First-principles data

Within SG4, ordered Mg0.25Hg0.75S0.5Te0.5 in Pm (+1.6% biaxial strain in the (001) plane) (remark: without LO-TO splitting) is found to have a highest zone-center phonon of 344 cm⁻¹.
Within r²SCAN, ScPS2 in Cm (remark: without LO-TO splitting) is found to have a highest zone-center phonon of 462 cm⁻¹.
Ca4AsTe2Cl in I4/mmm (on the lattice of Ca4SbTe2Cl) was studied in r²SCAN (remark: without LO-TO splitting), where its highest zone-center phonon equals 213 cm⁻¹.
Within GGA-PBEsol, HfAu4Ag in C2/m (remark: without LO-TO splitting) is found to have a highest zone-center phonon of 150 cm⁻¹.
ordered Cs0.25Rb0.25Li0.5I in Imm2 (+2% biaxial strain in the (100) plane, other dimensions held) was studied in r²SCAN (remark: without LO-TO splitting), where its highest zone-center phonon equals 309 cm⁻¹.
Ta2WCu in Fm-3m was studied in LDA (remark: without LO-TO splitting), where its highest zone-center phonon equals 187 cm⁻¹.
Hf2Ti2N3 in I4/mmm was studied in MACE-MPA-0 (machine-learned potential) (remark: without LO-TO splitting), where its highest zone-center phonon equals 607 cm⁻¹.
ordered CuIn0.5Ga0.5SeS in Fmm2 was studied in GGA-PBEsol (remark: without LO-TO splitting), where its highest zone-center phonon equals 324 cm⁻¹.
Within r²SCAN, HfTaNbC3 in Imm2 (-1.5% uniaxial strain along [100]) (remark: without LO-TO splitting) is found to have a highest zone-center phonon of 657 cm⁻¹.
Within AM05, Rb2Ag2SeTe in P-6m2 (remark: without LO-TO splitting) is found to have a highest zone-center phonon of 165 cm⁻¹.
When unstrained SiS2 (bulk chain structure of edge-sharing tetrahedra, Ibam) is measured, the highest zone-centre phonon is 630 cm⁻¹ (Raman). Within HSE06+D3, CdI2-type SiS2 in P-3m1 (+1.5% biaxial strain in the (0001) plane) (remark: without LO-TO splitting) is found to have a highest zone-center phonon of 578 cm⁻¹.
Within r2SCAN+rVV10, Sn2TiS2Se4 in P-3m1 (remark: without LO-TO splitting) is found to have a highest zone-center phonon of 310 cm⁻¹.
In3AlPAs3 in Pmm2 was studied in HSE06 (remark: without LO-TO splitting), where its highest zone-center phonon equals 382 cm⁻¹.
Within PET-OMat-S (machine-learned potential), ordered Hg0.5Zn0.5S0.25Te0.75 in Pm (remark: without LO-TO splitting) is found to have a highest zone-center phonon of 221 cm⁻¹.
ZrAlN2 in I4_1/amd was studied in GGA-PBEsol (remark: without LO-TO splitting), where its highest zone-center phonon equals 635 cm⁻¹.
Within PET-OMat-S (machine-learned potential), KHI2 in I4/mcm (remark: without LO-TO splitting) is found to have a highest zone-center phonon of 772 cm⁻¹.